alpha-silicon nitride, under uniaxial strain of -0.5% in the [11-20] direction
functional: PET-OMAD-S (machine-learned potential)
cell volume per atom: 11 Å³/atom
measured: unstrained Si3N4 (P31c): volume 10.49 Å³/atom (diffraction)

YGaN₂ in Pmc2₁
functional: PET-OMAD-S+D3(BJ) (machine-learned potential)
remark: without LO-TO splitting
highest phonon wavenumber at q = 0 (without LO–TO splitting): 680 cm⁻¹

alpha-rhombohedral boron
functional: PBE0@PBE
calculated minimum direct band gap: 2.932 eV
measured: B (amorphous): smallest direct gap 1.38 eV (film, from spectral dependence of imaginary permittivity, optical constants)

TaInS₂ in P-6m2
functional: PBEsol
cell volume per atom: 20 Å³/atom

CuMnO₂ in P-1
functional: optB88-vdW
net spin moment: 0.0 μB/atom

TiSi₄C₅ in R3m
functional: PBE
m_e*: 1.03 m0

Mn₂Fe₃ in Fmmm
functional: MEAM (force field)
K_0: 159 GPa
measured: Mn2Fe3 (alloy, Fm-3m): bulk modulus 123 GPa (293 K, ultrasonic pulse-echo overlap)

InYAl₂N₄ in P-42m, biaxial ε_∥ = +1.5%, (110) plane
functional: PBE
direction-averaged hole mass m_h (harmonic mean): 1.459 m0
energy difference ΔE with respect to the unstrained lattice: 5.035 meV per atom
mean in-plane stress (negative in compression): 4.235 GPa

ordered AlP₀.₆₂₅As₀.₃₇₅ in Pm
functional: SevenNet-0+D3(BJ) (machine-learned potential)
cell volume per atom: 21 Å³/atom

Ge2SbS2I3 in Cmcm, at 1 GPa
functional: rev-vdW-DF2
a: 4.112 angstrom
unit cell dimension b: 13.47 angstrom
lattice parameter c: 15.61 angstrom
crystal density: 5.468 g/cm³
⟨d_NN⟩: 2.744 angstrom
shortest I–neighbor distance in the first coordination shell: 3.003 angstrom

CSi₃ in P-4m2
functional: GFN1-xTB (tight binding)
cell volume per atom: 16 Å³/atom

TiMo₂Ni₉ in R3m, under uniaxial strain of +0.5% in the [0001] direction
functional: PBEsol
calculated E_g: 0.0 eV

Ga₆AlP₂As₅ in R3m, under uniaxial strain of -1% in the [0001] direction
functional: GFN1-xTB (tight binding)
cell volume per atom: 23 Å³/atom

cubic STO, 20 GPa
functional: rev-vdW-DF2
cell volume per atom: 11 Å³/atom
measured: SrTiO3 (Pm-3m) at ambient pressure: volume 11.91 Å³/atom (diffraction)

MoReSn₂Se₈ in P3m1
functional: PBE
calculated E_g: 0.0 eV

MnFeAl₂Sn₂ in P-4m2, (001) in-plane biaxial strain of -3.6%, no out-of-plane cell relaxation
functional: PBEsol
⟨d_NN⟩: 2.533 angstrom
shortest Sn–neighbor distance in the first coordination shell: 2.655 angstrom
maximum first-shell bond length around tin: 3.283 angstrom

ordered Sn₀.₅Ge₀.₅Se₂ in Cmmm
functional: PBEsol
remark: doubtful: it includes the strain energy of another functional's geometry
E_form: 0.0 eV/atom

aluminium niobate in P-4m2
functional: GW (G0W0 from PBEsol)
calculated E_g: 3.6 eV

LuScAlN₃ in I4mm
functional: PET-OMat-S (machine-learned potential)
remark: without LO-TO splitting
highest phonon wavenumber at q = 0 (without LO–TO splitting): 736 cm⁻¹

HfNbV2O8 in P2/m, +4.5% biaxial strain in the (001) plane
functional: LDA
near-Fermi-level density of states (DOS, window half-width ≈ 0.4 eV): 0.554 states/eV per atom
spin polarization near the Fermi level: 87.28 %
largest local spin magnetic moment μ_spin: 1.353 μ_B
energy difference ΔE with respect to the unstrained lattice: 36.48 meV per atom
mean in-plane stress (negative in compression): 13.02 GPa

CsCl-type cobalt monosilicide in Pm-3m, lattice fixed to that of CoAl
functional: LDA
near-Fermi-level density of states (DOS, window half-width ≈ 0.2 eV): 0.987 states/eV per atom
mean carrier speed at the Fermi energy: 2.595 10⁵ m/s
spin polarization near the Fermi level: -43.10 %
largest local spin magnetic moment μ_spin: 0.376 μ_B
Voigt–Reuss–Hill shear modulus: 28.21 GPa
Hill-averaged Young's modulus: 80.29 GPa

bcc Fe in Im-3m, +3% biaxial strain in the (111) plane
functional: PBEsol
a: 2.826 angstrom
crystal density: 8.228 g/cm³
⟨d_NN⟩: 2.373 angstrom
shortest Fe–neighbor distance in the first coordination shell: 2.373 angstrom
maximum first-shell bond length around iron: 2.472 angstrom
strain along the (111) plane normal: -1.591 %
measured: unstrained Fe (Im-3m): density 7897 kg/m³ (293 K, pure); unstrained Fe (bcc, Im-3m): a = 2.86 Å (298 K)

Cr3PtN in Pm-3m
functional: rSCAN
net spin moment: 1.5 μB/atom

ordered Ni₂Ge₀.₅Si₀.₅ in P-6m2, 5 GPa
functional: PBE
cell volume per atom: 11 Å³/atom